Simulation summary

Be (space group P63/mmc) by r2SCAN+D3 (remark: without LO-TO splitting) → top optical phonon 736 cm⁻¹
bismuthinite (Bi2S3) (space group Pnma) by PBE+D3 (remark: without LO-TO splitting) → top optical phonon 291 cm⁻¹
tetragonal WSrO4 by HSE06+D3 (remark: without LO-TO splitting) → top optical phonon 964 cm⁻¹ [observed: highest zone-centre phonon = 921 cm⁻¹ (room-temperature Raman scattering)]
scheelite-type WCaO4 by PBE+D3 (remark: without LO-TO splitting) → top optical phonon 899 cm⁻¹ [observed: highest zone-centre phonon = 911 cm⁻¹ (room-temperature Raman scattering)]